DFT results

Task: estimate the r²SCAN result for an In atom (neighbours O at 2.10, 2.11, 2.21, 2.23, 2.36 and 2.46 Å; nearest metal Ga at 3.15 Å; 4.54 Å from the defect) at an O vacancy (charge +1; the missing O was bonded to 1 In and 2 Ga; nearest metals Ga at 1.7 Å, In at 2.1 Å, Ga at 2.5 Å, In at 3.1 Å and Ga at 3.6 Å) in a-InGaO (In:Ga = 1:2) (remark: a learned potential made the glass; this form is never the stable one in HSE06).
Answer: s-like net spin within the atom's PAW radius 0.001 electrons, on-site p spin magnetisation within the PAW radius 0.000 electrons and d-projected spin population within the atomic PAW sphere 0.000 electrons

Task: estimate the r2SCAN on r2SCAN+rVV10 geometries result for a C atom (bonded to 3 H and C) of intact adsorbed EtSH on hydroxylated monoclinic ZrO2(-111), with 4.5 bridging OH per nm² (coverage 0.75 per nm²) (remark: at best metastable, as a reacted form is lower).
Answer: Q$_{Bader}$ of C (ground state) 0.00 e, Bader charge on C in the core-hole state, including the charge of the hole -1.09 e and Bader electrons gained by the adsorbate upon core-hole creation (overestimates the charge transfer) 0.10

Task: estimate the r2SCAN+rVV10 result for the band of the antisymmetric N-H stretch of hydrogen-bonded NH2 bonded to Si (one mode per cell) at the reacting site after the step N-H* + Hf(NEtMe)4 → N-Hf(NEtMe)3* + HNEtMe on α-cristobalite SiO$_{2}$(101) surface with 4.9 NH$_{2}$/nm² (1.6 nm² surface cell) (remark: such values missed their lab check in r2SCAN+rVV10; one of several forms of this termination; the product may have lower forms).
Answer: harmonic frequency 3522 1/cm and harmonic frequency ω of the deuterated analog (D for H) 2602 1/cm

Task: estimate the rev-vdW-DF2 result for the reaction Ru(tmm)(CO)3* → Ru(CO)3* + tmm* on Ru(0001) precovered with 10.1 O per nm² (1.59 nm² cell, tmm: trimethylenemethane) (remark: this method missed its lab check on clean surfaces' barriers; the barrier may be far too high, as the path may not begin at the reactant's lowest pose; DFT didn't follow the whole path).
Answer: E$_{TS}$ − E$_{IS}$, with the adsorbed reactant as initial state 1.76 eV and saddle-point energy with respect to the gaseous reactant 0.31 eV

Q: What does RPBE//r2SCAN+rVV10 give for the etch reaction Mo(s) + 2 Hhfac(g) → Mo(hfac)2(g) + H2(g) of bulk molybdenum (Im-3m) (remark: only r2SCAN+rVV10 has a lab check's verdict; another spin state is close in energy)?
A: The overall reaction energy per atom removed is 1.35 eV.

Q: What does r2SCAN + a Boltzmann size-effect model give for AlAu (P2$_{1}$/m) ((001)-oriented single crystal, current direction [010], completely diffuse boundary scattering at the surfaces) (remark: not checked against measurements; its bulk resistivity comes from a calculation that missed its lab check)?
A: The ρ$_{film}$ (5 nm, 295 K) is 25.1 μΩ cm, the ρ$_{film}$ (10 nm, 295 K) is 20.1 μΩ cm and the ρ$_{film}$ (20 nm, 295 K) is 17.3 μΩ cm.

Q: What does r2SCAN+rVV10 give for the etch step (*Ge)GeF3 + HF(g) → *GeH + GeF4(g) (HF breaking the last Ge-Ge back bond; once the site has reacted with 2 HF) on Ge(100)-2×1 with the dangling bond of every dimer atom saturated by one H (cell area 1.28 nm²) (remark: its k-points omit Γ, so the gap may be too wide; may include the relief of strain in an etched pit)?
A: The slab HOMO energy vs. vacuum after reaction, with any gas-phase product removed is -4.94 eV and the E$_{LUMO}$ of the reacted slab (E$_{vac}$ = 0, any gas product removed) is -3.44 eV.

Task: estimate the HSE06 (relaxed in HSE06) result for F_O in low-density a-InGaZnO$_{4}$ (5.24 g/cm³) (site average) (remark: a learned potential made the glass; not checked against measurements; some of its traps are shallow in r2SCAN, and may ionise in a larger cell).
Answer: (+1/−1) defect level below the bottom of the conduction band -0.41 eV

Task: estimate the vdW-DF2 result for SiBr$_{4}$/(2×2)-O/Ir(111) with a quarter monolayer of fcc-site O (coverage 0.98 per nm², reacted: split into SiBr2 (on Ir and O) and 2 × Br (on Ir), 2 Br-Si bonds opened) (remark: not checked against measurements; other products may be lower).
Answer: reactive adsorption energy from the gas (negative if exothermic) -2.00 eV

Task: estimate the r2SCAN+rVV10 result for Zr_Ga at the 180° domain wall parallel to (21$\bar{3}$0) in hexagonal wurtzite GaN (array of kinks spaced 2.5 cells apart on an IDB*, wall moves as the kinks move, defect of charge +1, wall area 87 Å²/defect) (remark: not checked against measurements; uncorrected for its images' field, which can attract the wall).
Answer: defect–domain-wall binding energy (positive = attractive) 0.150 eV and unsigned energy difference of the defect between the two domains 0.000 eV

Task: estimate the RPBE result for Cr$_{2}$Ti (Fd$\bar{3}$m) (remark: not checked against measurements).
Answer: λ$_{ep}$ 0.237, transport lambda from the Eliashberg transport spectral function, 2∫α²_trF(ω)/ω dω 0.237 and ω$_{log}$ 26.3 meV

Task: estimate the r²SCAN result for a freestanding (110) thin film (t = 0.94 nm) of Nb (Im$\bar{3}$m) (thickness 4 ML, temperature 300 K, current direction [001]) (remark: not checked against measurements).
Answer: ballistic conductance per unit width 19.9 G₀/nm, ballistic electrical conductance divided by cross-section area 1.64 ×10¹⁵ S/m², ballistic G/A as a fraction of the bulk value 0.859 and electrical conductivity normalized to the bulk value for the same constant relaxation time 0.801

Task: estimate the r2SCAN on r2SCAN+rVV10 geometries result for an N atom (in C4H13HfN2; bonded to 2 C and Hf) of the adsorbed product of the step O-Hf(NMe2)3* → O-HfH(NMe2)2* + MeN=CH2 (earlier: Hf(NMe2)4 binds at O-H and loses NMe2 as HNMe2) on hydroxylated monoclinic HfO$_{2}$($\bar{1}$11) surface (2.3 terminal OH/nm², 2.3 bridging OH/nm²) (surface coverage 0.76 nm⁻²) (remark: the product may have lower forms).
Answer: Q$_{Bader}$ of N (ground state) -1.32 e, Bader charge on N in the core-hole state, including the charge of the hole -1.21 e and Bader electrons gained by the adsorbate upon core-hole creation (overestimates the charge transfer) 0.22

Q: What does transition-state theory on optB88-vdW//r2SCAN+rVV10 (no better than guessing on published processes) give for the initial uptake of tetrakis(dimethylamido)hafnium after the inhibitor (dimethylamino)trimethylsilane (100 Pa; a full layer wherever it stays) on clean W(110) vs. hydroxylated m-ZrO$_{2}$($\bar{1}$11) with 4.5 bridging OH/nm² (precursor pressure at the surface 10 Pa) (remark: r2SCAN+rVV10 missed its lab check on sticking probabilities; first steps on ideal surfaces, not a film's selectivity; this approach missed its lab check on selectivity; uptake on W(110) may be too high)?
A: The log10 of the uptake selectivity for W(110) over ZrO$_{2}$ (ratio of rates) at 150 °C is 39.0.

Q: What does rev-vdW-DF2 give for adsorbed COOH on Si-terminated TaSi$_{2}$(10$\bar{1}$2) (remark: this method missed its lab check)?
A: The ΔE$_{f}$ (vs. H$_{2}$O(g), CH$_{4}$(g), H$_{2}$(g)) is 1.12 eV.

Task: estimate the r²SCAN result for 1T-TiTe$_{2}$ (P$\bar{3}$m1) (remark: without dispersion, so weakly bound layers or chains may lie too far apart; the lattice has imaginary phonons at 295 K in one or more functionals).
Answer: unit-cell parameter a 3.801 Å and lattice parameter c 6.904 Å
Experiment gives it a = 3.777, c = 6.498 Å (diffraction structure refinement).

Task: estimate the PBE0-D3(BJ)/SMD//B3LYP-D4 result for the rupture of the Si–N bond of Si(NH$_{2}$)$_{3}$-NH$_{2}$ (a molecular model of silicon nitride) by a water molecule aided by the H$_{2}$PO$_{4}$⁻ anion under aqueous conditions (3 extra explicit H2O, [etchant] = 1 M, associative pathway) (remark: this method missed its lab check).
Answer: Gibbs energy of the seventh transition state relative to the separated reactants (Si-N breaks, 25 °C) -24.1 kJ/mol and ΔG of the product complex vs. separated reactants (25 °C) -82.8 kJ mol⁻¹

Task: estimate the r²SCAN result for the Pt vacancy on the Pt termination of I4/mmm-phase Pt$_{2}$Si(101) (ideal surface with the energetically preferred termination) (remark: this method missed its lab check on pure metals' adatoms; this ideal face wouldn't be stable in equilibrium).
Answer: migration energy barrier in the [010] direction 1.09 eV and energy barrier to migration at right angles to [010] 1.29 eV

Task: estimate the harmonic transition-state theory on RPBE//rev-vdW-DF2 result for the reaction CH4* → CH3* + H* on Al-terminated θ-CuAl2(001) precovered with 4.1 CH3 per nm² (supercell area of 1.46 nm²) (remark: the surface itself rearranges).
Answer: log10 of the forward rate coefficient in s⁻¹ at 200 °C -6.2, log10 of the forward rate coefficient in s⁻¹ at 300 °C -3.3, log10 of the forward rate coefficient in s⁻¹ at 400 °C -1.3, log10 k$_{b}$ (s⁻¹ per site, unit coverages) at 300 °C 3.1 and log10 of the probability of reaction per impinging gas molecule at 300 °C, provided the layer does not block it -15.6

Q: What does PBEsol give for complex of one Al atom on an Ta site and one Ta vacancy in TaAl$_{3}$ (I4/mmm) (TiAl3 prototype, Pearson symbol tI8) (remark: not checked against measurements)?
A: The binding energy (energy released on pairing) for Ta vacancy and Al on Ta's site is 0.13 eV.

Task: estimate the r2SCAN+rVV10 result for the reaction Zr-O + H2O → Zr-OH + H-O of one molecule with one Zr-O bond in amorphous phase of Zr$_{2}$Al$_{2}$O$_{7}$ (single typical site, bond length 2.28 Å, first shell of target Zr: 8 O, of leaving O: 2 Al and 2 Zr, angles to the bond at O: 99°, 102°, 135°) (remark: a learned potential made the glass; other bonds change too).
Answer: ΔE$_{ZPE}$ (free gas + empty glass → pre-reactive complex) 0.09 eV

Task: estimate the r2SCAN+rVV10 on rescaled r2SCAN geometries result for B at an interstitial site in TiSi$_{2}$ (Fddd) (ground-state configuration, B adjacent to 4 Si and 2 Ti, for B$_{2}$H$_{6}$ reacting to give dissolved B and free H$_{2}$) (remark: not checked against measurements).
Answer: solution energy without ZPE correction 0.65 eV and solution energy including r2SCAN zero-point energy 0.31 eV

Q: What does DD-PBE0 on HSE06 geometries give for a pair made of O at an interstitial site and a vacancy in Si (q = +1, S = 1/2, approximately C_2v symmetry)?
A: The net spin magnetization summed over all O sites is 0.06 electrons and the net spin magnetization summed over all Si sites is 0.94 electrons.

Q: What does ωB97M-V/SMD//B3LYP-D4 with 12 explicit outer waters give for the solution-phase equilibrium [ZrCl(OH)(H$_{2}$O)$_{6}$]²⁺ ⇌ [ZrCl(OH)$_{2}$(H$_{2}$O)$_{3}$]⁺ + H⁺ + 2 H$_{2}$O (solvent: water) (remark: this method missed its lab check; the method's mean absolute error on like measurements is 1.6 log units)?
A: The ionisation constant pKa at 25 °C is 1.7 and the Δ$_{r}$G° at 25 °C is 9.5 kJ mol⁻¹.